Within LDA, tetragonal PtCo [P4/nmm] (on the lattice of RuPt) is found to have a density of states within about 0.2 eV of the Fermi level of 1.125 states/eV per atom, a mean Fermi velocity of 3.514 10⁵ m/s, a spin polarisation near the Fermi level of -53.36 % and a largest spin moment on one atom of 1.803 μB. In the lab, PtCo (P4/mmm) shows an ordered moment of 1.7 μB (for Co, on a powder). Hf2WSb [P4/mmm] was studied in PBEsol, where its density of states within about 0.2 eV of the Fermi level equals 0.707 states/eV per atom, its mean Fermi velocity equals 4.238 10⁵ m/s, its shear modulus (Hill average) equals 64.69 GPa, its Young's modulus (Hill average) equals 170.2 GPa, its elastic constant C11 equals 223.7 GPa and its elastic constant C12 equals 141.3 GPa. trigonal Sc3As2S [P-3m1] was studied in r2SCAN, where its lattice constant a equals 3.815 Å, its lattice constant c equals 9.331 Å, its density equals 4.473 g/cm³ and its mean distance to the nearest neighbour equals 2.689 Å. Within r²SCAN+D3(BJ), rhombohedral Sr2TeBr2 [R-3m] (+2.25% uniaxial strain along [0001], other dimensions held) is found to have a calculated smallest direct gap of 3.733 eV. Within OFR2, tetragonal Cu2MgSiTe4 [I-42m] is found to have a formation energy of -0.3 eV/atom. triclinic CaKI2Br [P1] (+1% biaxial strain in the (001) plane) was studied in r2SCAN, where its lattice constant a equals 7.961 Å, its lattice constant b equals 8.082 Å, its lattice constant c equals 8.808 Å, its density equals 3.214 g/cm³, its mean distance to the nearest neighbour equals 3.080 Å and its shortest distance from Ca to its first shell of neighbours equals 2.923 Å. Within GFN1-xTB (tight binding), tetragonal ordered In0.5Al0.5P [P-4m2] (+3% biaxial strain in the (001) plane) is found to have an energy relative to the unstrained cell of 10.58 meV/atom and a mean in-plane stress, positive in tension of 2.315 GPa. TaW2Mo [Immm] (at 8 GPa) was studied in HISS, where its density of states within about 0.2 eV of the Fermi level equals 0.299 states/eV per atom and its mean Fermi velocity equals 8.524 10⁵ m/s. tetragonal Ni2ZrZn [P4/mmm] was studied in PBEsol (remark: without LO-TO splitting), where its highest zone-center phonon frequency equals 219 cm-1. ilmenite-type ZnGeO3 [R-3] (+2.4% biaxial strain in the (0001) plane, other dimensions held) was studied in r2SCAN, where its static dielectric constant equals 17. monoclinic CoCa3O6 [C2/m] was studied in PBEsol, where its net magnetic moment equals 0.3 μB/atom. Within BLYP, rutile NbO2 [P42/mnm] (at 2.5 GPa) is found to have a density of states within about 0.2 eV of the Fermi level of 0.583 states/eV per atom. tetragonal HgNa2Se2 [I4/mmm] (+1.6% biaxial strain in the (001) plane, other dimensions held) was studied in PBEsol (remark: without LO-TO splitting), where its highest zone-center phonon frequency equals 256 cm-1. orthorhombic AlWSe2S2 [Cmmm] was studied in SOGGA, where its formation energy equals -0.4 eV/atom. Ag2GaBSe4 [I-4] was studied in PBEsol, where its volume equals 21 Å³/atom. Within PBEsol+DMFT, tetragonal VGeSb [I4mm] is found to have a largest lasting moment of a d shell in the paramagnet of 0.339 μB, a largest instantaneous moment of a d shell of 1.955 μB and a mass enhancement of the quasiparticles of 1.337.